First-principles data

Q: What does r²SCAN give for CaScSb (space group P4/nmm, no. 129)?
A: The volume is 27.4 A^3/atom.

Q: What does r²SCAN give for ScPdSn (space group P-62c)?
A: The volume is 19.4 A^3/atom.

Q: What does r²SCAN give for Na2La(CO3)(PO4) (space group P2_1/m, no. 11)?
A: The volume is 14.5 A^3/atom.

Q: What does r²SCAN+rVV10 give for Mg5TeSe4 (space group I-4m2, no. 119)?
A: The volume is 27.4 A^3/atom.

Q: What does HSE06+D3 give for AgScSe2 (space group P-3m1, no. 164)?
A: The volume is 20.7 A^3/atom.

Q: What does r²SCAN give for MgFePt6 (space group Fm-3m, no. 225)?
A: The volume is 14.9 A^3/atom.

Task: estimate the r²SCAN+rVV10 result for Ag2SnF7 (space group C2/c, no. 15).
Answer: volume 16.8 A^3/atom

Q: What does r²SCAN+U+rVV10 give for nickel(II) metavanadate (space group P-1, no. 2)?
A: The volume is 10.7 A^3/atom.
Experimentally, it has a volume of 10.88 Å³/atom (diffraction).

Task: estimate the r²SCAN result for Cu5O2(AsO4)2 (space group P-1, no. 2).
Answer: volume 11.5 A^3/atom

Q: What does rev-vdW-DF2 give for SnGeSe2 (space group Pmc2_1, no. 26)?
A: The volume is 25.4 A^3/atom.

Q: What does r²SCAN+U give for NiGe(BO3)2 (space group R-3, no. 148)?
A: The volume is 8.6 A^3/atom.

Task: estimate the r²SCAN result for zinc-blende ZnTe (nonmagnetic calculation).
Answer: volume 28.6 A^3/atom
Experiment gives ZnTe (F-43m) a volume of 28.22 Å³/atom (diffraction).

Q: What does r²SCAN give for BaPt2Si2 (space group Fddd, no. 70)?
A: The volume is 21.9 A^3/atom.

Q: What does r²SCAN give for YPtAs (space group P6_3/mmc, no. 194)?
A: The volume is 20.2 A^3/atom.

Task: estimate the r²SCAN+rVV10 result for MgCdGe2As4 (space group I-4, no. 82).
Answer: volume 24.6 A^3/atom

Q: What does r²SCAN+rVV10 give for Mn3N (space group P6_322, no. 182)?
A: The volume is 11.6 A^3/atom.

Q: What does r²SCAN give for Fe3Cd2 (space group R-3m, no. 166)?
A: The volume is 15.9 A^3/atom.

Q: What does GGA-PBEsol give for LaNbSi (space group P4/nmm)?
A: The volume is 22.2 A^3/atom.

Q: What does r²SCAN+U give for La4Mo2O11 (space group P4_2/n, no. 86)?
A: The volume is 14.1 A^3/atom.

Task: estimate the r²SCAN result for PbSc2O2 (space group I4/mmm, no. 139).
Answer: volume 17.5 A^3/atom

Q: What does r²SCAN+rVV10 give for Sb3AsTe3 (space group R-3m, no. 166)?
A: The volume is 30.6 A^3/atom.

Q: What does r²SCAN give for YFe2Al (space group P6_3/mmc, no. 194)?
A: The volume is 16.6 A^3/atom.

Task: estimate the r²SCANh result for Ba4Si3O10 (space group Cmce).
Answer: volume 13.0 A^3/atom

Q: What does r²SCAN give for Tb2Rh3Ga5 (space group Ibam, no. 72)?
A: The volume is 17.6 A^3/atom.